Calculated properties

In1 O3 Y1 (#185), W_In, 1 in 6 by hybrid DFT (HSE06) -> theoretical width of the largest electronic gap close to EF 1.741 eV, theoretical HOMO-LUMO energy gap ΔEHL 0.922 eV, cell spin magnetic moment 1 Bohr magnetons; vs experimental value: undoped In1 O3 Y1 (P63cm): band gap 3.8 eV (powder, diffuse reflectance edge)
As2 C2 Ti1 V3 (#8) by hybrid DFT (HSE06) -> theoretical VBM–CBM gap 0.0 eV
Ca1 Ga2 Ni2 (#129), (100) surface, 8.2 Å film by mBEEF (remark: doubtful: it includes the strain energy of another functional's geometry) -> γ_surf 1.2 J/m2
Ba2 Cu2 O3 S1 (#69) by SevenNet-0 (machine-learned potential) -> atomic volume 18 Å³ per atom
P2 Ti1 W1 (#164), (11-20) surface, 11.2 Å film by hybrid DFT (HSE06) -> theoretical VBM–CBM gap 0.0 eV
Au2 Ba3 In7 (#166), Ga_Au, 25% Ga by DFT (LDA) -> near-Fermi-level density of states (DOS, window half-width ≈ 0.4 eV) 0.463 states/eV per atom
C2 Co1 Sc1, (100) thin film, about 12 Å thick, with Ir for the outermost Co by DFT-PBEsol -> near-Fermi-level density of states (DOS, window half-width ≈ 0.2 eV) 0.298 states/eV per atom
C6 Ta5 Zr1 (#65), (010) surface, 6.7 Å film by DFT-PBEsol -> near-Fermi-level density of states (DOS, window half-width ≈ 0.2 eV) 0.353 states/eV per atom